Simulation summary

With r2SCAN+U, we obtain for LaYTi2O6 (space group Pmc21) a volume of 12.2 Å³ per atom.
With r²SCAN, we obtain for paolovite (SnPd2) a volume of 16.8 Å³ per atom.
Calculations on Bi2Pb2Sr3Te2S6 (space group P-3m1) with r2SCAN+rVV10 yield a volume of 28.6 Å³ per atom.
Calculations on AlZnAg (space group P3m1) with r²SCAN yield a volume of 15.8 Å³ per atom.
With r2SCAN+rVV10, we obtain for ZrTaN2 (space group P4/mmm) a volume of 11.2 Å³ per atom.
In experiments on Bi2O5Se (Aem2), the volume is 15.91 Å³/atom (293 K, diffraction). With r2SCAN+rVV10, we obtain for alpha-Bi2O5Se (space group Aem2) a volume of 15.7 Å³ per atom.
Calculations on GaTmBa2Se5 (space group Cmc21) with r²SCAN yield a volume of 29.4 Å³ per atom.
Calculations on Y12Cu5Sb (space group Immm) with PBEsol yield a volume of 24.8 Å³ per atom.
Calculations on Sr3P3N7 (space group P2/c) with r²SCAN yield a volume of 13.5 Å³ per atom.
With r2SCAN+rVV10, we obtain for Cs2Te2 (space group Pbam) a volume of 43.8 Å³ per atom.
Calculations on La2Sr2O5 (space group C2/c) with r²SCAN yield a volume of 17.5 Å³ per atom.
With r2SCAN+rVV10, we obtain for PdLa2I2 (space group R-3m) a volume of 35.4 Å³ per atom.
Calculations on Gd7FeSc8O16 (space group R-3m) with r²SCAN yield a volume of 16.9 Å³ per atom.
In the lab, Zn3P2O8 (C2/c) shows a volume of 12.80 Å³/atom (diffraction). With r²SCAN, we obtain for beta-Zn3P2O8 a volume of 11.7 Å³ per atom.
With r2SCAN+rVV10, we obtain for AuCd8Zn7Sn16Sb32 (space group P-4) a volume of 32.7 Å³ per atom.
Calculations on WGdO4Br (space group P-1) with r2SCAN+U yield a volume of 18.3 Å³ per atom.
Calculations on Rb2AgAsS4 (space group Fddd) with r²SCAN yield a volume of 30.7 Å³ per atom.
With HSE06+D3, we obtain for Mg2ZnSe2S (space group Cmc21) a volume of 23.0 Å³ per atom.
Calculations on Bi2SrTe4 (space group R-3m) with r2SCANh yield a volume of 36.8 Å³ per atom.
Calculations on NH4PbCl3 (space group Pnma) with r2SCAN+rVV10 yield a volume of 16.4 Å³ per atom.
With r²SCAN, we obtain for AgSbSe (space group Pnma) a volume of 29.5 Å³ per atom.
Calculations on TaPdBa4O8 (space group Cmmm) with r²SCAN yield a volume of 16.1 Å³ per atom.
Calculations on BiPtSb (space group P213) with PBEsol yield a volume of 23.9 Å³ per atom.
With r²SCAN, we obtain for Ti8FeRh3 (space group P4/mmm) a volume of 15.0 Å³ per atom.
With r2SCAN+rVV10, we obtain for SmTl9Te6 (space group I4/m) a volume of 32.8 Å³ per atom.
Calculations on Pb6BAs5O20 (space group P-4) with r²SCAN yield a volume of 15.9 Å³ per atom.
Experiment gives Ta2Sn2O7 (Fd-3m) a volume of 13.08 Å³/atom (diffraction). Calculations on Ta2Sn2O7 (space group Cmc21) with HSE06 yield a volume of 13.9 Å³ per atom.
With r2SCAN+rVV10, we obtain for SnLa2Te (space group R-3m) a volume of 35.0 Å³ per atom.
Calculations on BeSr2O3 (space group C2/c) with r²SCAN yield a volume of 14.7 Å³ per atom.
With r2SCAN+rVV10, we obtain for Cs4SeCl2 (space group I41/amd) a volume of 44.9 Å³ per atom.
Calculations on ScZr30Sn18Si5 (space group R-3m) with r²SCAN yield a volume of 21.5 Å³ per atom.
When Au2O7Se2 (Pba2) is measured, the volume is 14.18 Å³/atom (diffraction). With r2SCAN+rVV10, we obtain for Au2O7Se2 (space group Pba2) a volume of 14.3 Å³ per atom.